DFT results

formula, symmetry, method, formation energy from the elements [eV atom⁻¹], observed
CsCl-type TiCo, -, GGA-PBE, -0.4, "formation enthalpy -82.6 kJ/mol (298 K, direct synthesis calorimetry)"
inverse Heusler Fe2CoSi, -, MS2, -0.3, -
Fe2BP3O12, No. 176, HSE, -2.2, -
zirconium germanide (Zr5Ge3), No. 193, RPBE, -0.8, -
C54 TiSi2, -, BLYP, -0.2, "formation enthalpy -170.9 kJ/mol (powder, high-temperature calorimetry)"
cobalt phosphide (CoP), No. 62, HSEsol, -0.5, formation enthalpy -35 kcal/mol (298 K)
beta-GeTe, -, RPBE, 0.0, GeTe (R3m): formation enthalpy -33.5 kJ/mol
K2Mn(SO4)2·2H2O, P-1, HSE, -1.6, K2Mn(SO4)2(H2O)2 (phase not stated): formation enthalpy -743.7 kcal/mol (298 K)
Ba2InSbSe5, No. 36, PBE+D3, -1.2, -
GdC2, I4/mmm, optB88-vdW, -0.3, formation enthalpy -25 kcal/mol (298 K)
AlB2-type UB2, -, RPBE, -0.6, "formation enthalpy -164.5 kJ/mol, or -0.5683 eV/atom (298 K)"
orthorhombic Ag2CrO4, -, BEEF-vdW, -1.1, "formation enthalpy -731.5 kJ/mol (298 K, Barin's thermochemical tables)"
gallium tin sulfide (Ga4SnS7), No. 7, rVV10, -0.7, -
demicheleite-(I) (BiSI), -, rVV10, -0.4, "formation enthalpy -116.3 kJ/mol (powder, 298 K, decomposition pressure measurements)"
kesterite Cu2ZnGeS4, I-4, optB86b-vdW, -0.5, -
cubic Sc2O3, -, r²SCAN0, -4.0, "formation enthalpy -3.9563 eV/atom (Mn2O3 type, 298 K)"